formula, space group, theory, V/N [Å³/atom], lab value
alpha-titanium, P63/mmc, r2SCAN+rVV10, 17, volume = 17.66 Å³/atom (diffraction)
Zn6HgS6Se, R3m, DFT-r2SCAN, 21, -